Computed values

Task: estimate the r2SCAN+rVV10 result for CsV2Sb2 (C2/m).
Answer: average volume per atom 27.9 Å³/atom

Q: What does r2SCAN meta-GGA give for Zr6ON6 (P3m1)?
A: The ρ is 6.83 g cm⁻³, the atomization energy per atom is 7.10 eV atom⁻¹ and the density of states at the Fermi level is 0.017 per eV per atom.

Task: estimate the r2SCAN+U result for Ac3FeAl2O9 (P-3m1).
Answer: formation enthalpy -3.40 eV atom⁻¹

Q: What does r2SCAN+rVV10 give for LiTeOF5 (P1)?
A: The average volume per atom is 12.2 Å³/atom.

Task: estimate the r2SCAN meta-GGA result for CoZn2 (P-3m1).
Answer: formation enthalpy 0.05 eV atom⁻¹

Task: estimate the HSE06 hybrid DFT result for Li3GaN2 (Ia-3).
Answer: theoretical minimum direct band gap 3.75 eV
When it is measured, the band gap is 4.15 eV (cubic).

Task: estimate the r2SCAN meta-GGA result for NaNi34Zn23GaGe5 (Cmmm).
Answer: bulk modulus 167 GPa

Task: estimate the r2SCAN meta-GGA result for the (100) surface plane of KSrBiMoO6 (Pna21).
Answer: E_vac − E_VBM 6.14 eV

Task: estimate the r2SCAN+rVV10 result for Ag7Bi8As9 (P21/m).
Answer: formation enthalpy 0.01 eV atom⁻¹

Q: What does r2SCAN+rVV10 give for Bi2In4S9 (P21/m)?
A: The ρ is 5.50 g cm⁻³, the energy relative to the most stable decomposition products is 4 meV/atom and the atomization energy per atom is 3.56 eV atom⁻¹.

Q: What does HSE06 hybrid DFT give for MgCdTe2 (Pna21) (carriers: holes)?
A: The HSE06 hole effective mass along the lightest direction is 0.78 m_0, the largest eigenvalue of the HSE06 hole effective mass tensor is 1.00 m_0, the assured hole DOS mass mdh calculated with the HSE06 hybrid functional is 0.85 m_0, the hole Fermi surface complexity factor (HSE06) is 1.0, the assured Nv*K* for holes (HSE06) is 1.0 and the minimum vertical separation between the two highest valence bands near the VBM (HSE06) is 0.03 eV.

Q: What does r2SCAN+rVV10 give for Ra9Hg2Se9 (I4/mmm)?
A: The bulk modulus is 35 GPa.

Q: What does HSE06 hybrid DFT give for Y6Ge2SiS14 (P3)?
A: The theoretical minimum direct band gap is 2.08 eV and the theoretical band gap in the presence of spin-orbit coupling is 1.97 eV.

Task: estimate the r2SCAN meta-GGA result for the (031) surface of PtAg2 (Immm) (slab: large).
Answer: E_ads(O) from r2SCAN 1.28 eV, *OH adsorption energy ΔE from r2SCAN 0.60 eV and r2SCAN adsorption energy of O relative to that of OH 0.67 eV

Task: estimate the DFT (PBEsol) result for O in an interstitial position in AlB2-type TiB2 (P6/mmm).
Answer: O binding energy (one added atom) -2.18 eV, ΔV on adding one O atom 10.5 Å3 and change in total magnetic moment of the cell on adding one O atom 0.00 μB

Task: estimate the r2SCAN meta-GGA result for ZrTe (R-3m).
Answer: formation enthalpy -0.56 eV atom⁻¹

Task: estimate the DFT-LDA result for the (112) surface plane of Ir6BeGa4Al (P4mm).
Answer: specific surface energy 2.03 J/m^2

Q: What does r2SCAN meta-GGA give for NaLi2TaO4 (C2/c)?
A: The bulk modulus is 77 GPa.

Q: What does r2SCAN+rVV10 give for PbSnTe3 (Pnma)?
A: The shear modulus of elasticity is 14 GPa and the E is 34 GPa.

Q: What does r2SCAN meta-GGA give for Ca2IrPd7Al2 (Pmmm)?
A: The ρ is 9.24 g cm⁻³, the energy relative to the most stable decomposition products is 146 meV/atom, the atomization energy per atom is 4.54 eV atom⁻¹ and the density of states at the Fermi level is 0.59 per eV per atom.

Task: estimate the r2SCAN meta-GGA result for La16MnIr7O48 (P-1).
Answer: average volume per atom 14.6 Å³/atom

Q: What does r2SCAN meta-GGA give for GaNbO4 (C2/m)?
A: The shear modulus of elasticity is 67 GPa and the E is 180 GPa.

Q: What does r2SCAN+U give for SrCo7F16 (P1) (remark: the magnetic order is undecided)?
A: The maximum magnetic moment on an individual atom is 2.66 μB, the saturation magnetization is 0.12 T and the min(E_non-FM) − EFM is -11.6 meV per magnetic atom.

Q: What does r2SCAN meta-GGA give for the (121) surface of Sc5Ir4Ga (P4/m)?
A: The workfunction is 3.70 eV.

Q: What does r2SCAN meta-GGA give for the (010) surface of Ba2PbO2(SO4) (Cmc21)?
A: The specific surface energy is 0.29 J/m^2.

Q: What does r2SCAN meta-GGA give for KBa3Pb3Cl13 (R3)?
A: The shear modulus of elasticity is 8 GPa and the E is 22 GPa.

Task: estimate the r2SCAN+rVV10 result for HgSn4Se4 (C2/m).
Answer: magnetic moment 0.00 μB/atom

Task: estimate the HSE06 hybrid DFT result for YScZn2P2O2 (R3m).
Answer: theoretical electronic band gap 1.75 eV

Q: What does r2SCAN meta-GGA give for the (13-1) surface plane of Cu2SnS3 (Cc)?
A: The specific surface energy is 0.37 J/m^2.

Q: What does DD-r2SCANH with spin-orbit coupling give for LiSbO3 (Pnna)?
A: The minimum direct energy gap less the fundamental gap with the dielectric-dependent hybrid DD-r²SCANH is 0.00 eV.

Task: estimate the an optimally tuned hybrid (PBE-based) result for GaAlSb2 (I-42d).
Answer: tuned percentage of short-range HF exchange 27.2 % and Wannier spread Ω of the orbital used for tuning 3.93 Å²

Q: What does r2SCAN meta-GGA give for ZrP2 (I4/mcm)?
A: The average volume per atom is 17.5 Å³/atom.
Measurements on ZrP2 (Pnma) find a volume of 16.69 Å³/atom (diffraction).